First-principles data

1. Cu2Sn (#129), Bi on the Sn site, 1 of 8 replaced: PET-OMAD-S (machine-learned potential) substitution energy 0.41 eV
2. TaFe2Pt (I-4m2), (100) surface, 7.4 Å film: MACE-MPA-0 (machine-learned potential) surface energy 2.53 J/m²
3. Li2ZrO3 (Cmmm), (010) surface, 19.0 Å film: HSE12s theoretical band gap 5.48 eV [experiment: bulk Li2ZrO3 (C2/c): smallest direct gap 5.5 eV (powder, UV-vis diffuse reflectance)]
4. CuNb2Ti (#99): PET-MAD-S 1.6 (machine-learned potential) lowest optical phonon at the zone centre (negative if imaginary) 124.6 cm⁻¹
5. FeCoNi4S8 (I-4m2), Bi substituting for S (next to 1 Co and 3 Ni), 1 in 16: r2SCAN+rVV10+SOC density of states within about 0.4 eV of the Fermi level 0.529 states/eV per atom
6. Bi2IrLiO6 (#146), Si on the Bi site (site 2 of 2), 1 of 6 replaced: rMS-RPBEl density of states within about 0.4 eV of the Fermi level 0.428 states/eV per atom
7. MoS2Se2W, As on the S site (next to 2 Mo and 1 W) in a sheet, 1 of 12 replaced: DFT (PBEsol) (remark: doubtful) work function 5.18 eV
8. Ag2CoCu (#25): r2SCAN meta-GGA (remark: doubtful: the cells may be in different spin or electronic states, so their differences needn't come from the stated change) density of states within about 0.4 eV of the Fermi level 0.458 states/eV per atom, spin polarisation near the Fermi level -39.88 %, largest spin moment on one atom 2.061 μB